Computed values

cubic Laves phase ScCo2 | PBE0 | energy of formation -0.21 eV/atom; vs experiment: formation enthalpy -97.5 kJ/mol, or -0.337 eV per atom (give or take 0.022, by direct synthesis calorimetry)